Simulation summary

According to DFT-PBE, the (11-20) surface of SnPbSSe (R3m) (4.3 Å thick) has an electron affinity of 3.3 eV.
According to optB88-vdW, an In dopant on a Li site (InLi) in Hg3Li (P6_3/mmc) (+1.2% (0001) epitaxial strain, dopant fraction 1/6) (remark: doubtful: it includes the strain energy of another functional's geometry) has a substitution energy E_sub of 1.2 eV.
According to PET-OMat-S (machine-learned potential), a neutral As interstitial (As_i) in In2EuAs2 (P6_3/mmc) (30-atom cell, μ_i = μ_i(pure element)) has a formation energy of 1.8 eV.
According to PET-OMat-S+D3(BJ) (machine-learned potential), a neutral S-on-Se antisite in In2SeS (R3m) (28-atom cell, from the pure elements) has a formation energy of -0.3 eV.
According to rev-vdW-DF2, Si substituting for C in rhombohedral graphite (C) (R-3m) (1 in 32) (remark: doubtful: the k-points may have missed a band edge, or a crossing of bands) has a theoretical E_LUMO − E_HOMO of 0.156 eV.
At the r2SCAN+rVV10 level, a 2D sheet of ordered CuSe0.5Te0.5 (Pmm2) (thickness of 3 layers) shows a density of states within about 0.2 eV of the Fermi energy of 0.400 states/eV per atom.
According to DFT (LDA), 1T-iron diiodide has a density of states within about 0.2 eV of the Fermi energy of 1.413 states/eV per atom, a mean Fermi velocity ⟨v_F⟩ of 0.774 10⁵ m/s, an electron spin polarization in an energy window around E_F of -99.77 % and a maximum atom-resolved spin moment of 3.413 μB. Experiment gives it an ordered moment of 3.7 μB (for Fe).
According to DFT-PBEsol, a Bi dopant on a Hf site (BiHf) (site 1 of 2) in ordered Hf0.75Zr0.25O2 (Pmm2) (sublattice concentration 1/6) has a lattice parameter a of 3.602 angstrom, a length of lattice vector b of 7.213 angstrom, a unit cell dimension c of 5.235 angstrom, a mean distance between the dopant and its 4 nearest neighbours of 2.190 angstrom and a volume change per atom of 3.129 %.
According to DFT-PBEsol, Al3InAsSb3 (R3m) has a theoretical band gap E_g of 0.5 eV.
According to MACE-MPA-0 (machine-learned potential), a neutral missing Ga atom (VGa) (site 2 of 3) in Ga3In4As4Sb3 (P1) (28-atom cell, μ_i = μ_i(pure element)) has a formation energy of 1.6 eV.
At the DFT-r2SCAN level, NbTa2CN2 (Amm2) shows a lattice parameter a of 2.920 angstrom, a length of lattice vector b of 9.201 angstrom, a unit cell dimension c of 5.211 angstrom, a mass density of 11.74 g/cm^3, an average distance from each atom to its closest neighbor of 2.099 angstrom and a minimum atomic pair distance r_min of 2.052 angstrom.
According to DFT-r2SCAN, the (110) surface of TiNbRu2 (P4/mmm) (8.6 Å film) (remark: doubtful: it includes the strain energy of another functional's geometry) has a specific surface energy of 2.4 J/m^2.
At the DFT-PBE level, hafnium(IV) silicate (HfSiO4) (P6_3mc) shows an average volume per atom of 24 Å³ per atom. Experiment gives HfSiO4 (I41/amd) a volume of 10.73 Å³/atom (diffraction).
At the DFT-PBE level, Sn2GeSi (P3m1) (remark: doubtful) shows a density of states within about 0.4 eV of the Fermi energy of 0.143 states/eV per atom.
According to MACE-MPA-0 (machine-learned potential), the (110) surface of AlRu2Nb (Fm-3m) (8.7 Å thick) has a specific surface energy of 2.4 J/m^2.
According to DFT-PBE, the (001) surface of rock-salt PbTe (Fm-3m) (6.6 Å film) has an average distance from each atom to its closest neighbor of 3.026 angstrom, a slab thickness between the outermost nuclei of 3.353 angstrom and a minimum atomic pair distance r_min of 3.026 angstrom.
According to DFT-PBEsol, a neutral H interstitial in Hg3SeTe2 (P3m1) (24-atom cell, from the pure elements) has a formation energy of 0.8 eV.
According to LAK, the (001) surface of FeSi-type osmium monosilicide (P2_13) (9.6 Å thick) has a work function φ of 4.8 eV.
According to PBEsol+D3(BJ), a neutral Al interstitial (Al_i) in ordered In0.875Al0.125N (P-42m) (32-atom cell, μ_i = μ_i(pure element)) (remark: doubtful: it includes the strain energy of another functional's geometry) has a formation energy of 1.8 eV.
At the DFT (LDA) level, C substituting for N (next to 4 Al) in InAlN2 (P3m1) (6.25% C) shows a maximum atom-resolved spin moment of 0.484 μB.
According to DFT-PBEsol, the (110) surface of rocksalt titanium(IV) carbide (6.1 Å thick) has a work function φ of 3.7 eV. When it is measured, the work function is 3.7 eV ((110) face).
According to optB86b-vdW, a slab cut parallel to the (11-20) plane of titanium (Ti) (roughly 7 Å in thickness, outermost Ti sites occupied by Ta) has a density of states within about 0.2 eV of the Fermi energy of 1.442 states/eV per atom.
At the PBE+D3(BJ) level, the (110) surface of germanium (Ge) (hydrogen-terminated film, 12.1 Å thick) shows an electron affinity of 3.8 eV.
At the DFT-PBE level, Bi substituting for Sn (next to 4 Ge) in Sn2Ge5Si (R3m) (25% Bi) shows a density of states within about 0.4 eV of the Fermi energy of 0.233 states/eV per atom.
At the DFT-PBE level, InSc3O6 (R3) shows a hole effective mass m_h* harmonically averaged over directions of 2.166 m_0.
According to DFT-PBEsol, Ti substituting for Hf in a sheet of HfSe2 (1 in 12) (remark: doubtful) has a substitution energy E_sub of 0.8 eV.
According to SevenNet-l3i5 (machine-learned potential), the (001) surface of CoCu2 (I4/mmm) (22.5 Å film) has a specific surface energy of 1.3 J/m^2.
According to DFT-PBEsol, the (010) surface of ordered Si0.25Ge0.75 (Imm2) (hydrogen-terminated film, 13.1 Å thick) has a slab thickness between the outermost non-H nuclei of 10.52 angstrom and a shortest distance between non-H atoms of 2.387 angstrom.
According to AM05, Rb3NaF4 (Pm-3m) has an average volume per atom of 21 Å³ per atom.
According to DFT-PBEsol, the (001) surface of NiO (Fm-3m) (12.3 Å film) (remark: doubtful) has a density of states within about 0.2 eV of the Fermi energy of 0.948 states/eV per atom.
At the DFT-PBEsol level, nickel trialuminide (NiAl3) (R-3m) shows a density of states within about 0.2 eV of the Fermi energy of 0.281 states/eV per atom and a mean Fermi velocity ⟨v_F⟩ of 7.134 10⁵ m/s.
At the DFT-PBEsol level, a Ba dopant on a Sr site (BaSr) in CoYSrO4 (I4mm) (sublattice concentration 1/5) shows a density of states within about 0.4 eV of the Fermi energy of 0.277 states/eV per atom.